First-principles data

When WO2 (P21/c) is measured, the volume is 11.09 Å³/atom (diffraction). With r2SCAN+U, we obtain for orthorhombic tungsten dioxide (Pnma) an atomic volume of 10.9 Å³ per atom.

With DFT-r2SCAN, we obtain for RhZn3 (I4/mmm) an atomic volume of 13.5 Å³ per atom.

With DFT-r2SCAN, we obtain for ScMg8Au6 (R-3) an atomic volume of 20.2 Å³ per atom.

Calculations on triclinic Sr17Ta10S42 (P1) with r2SCAN+rVV10 yield an atomic volume of 25.7 Å³ per atom.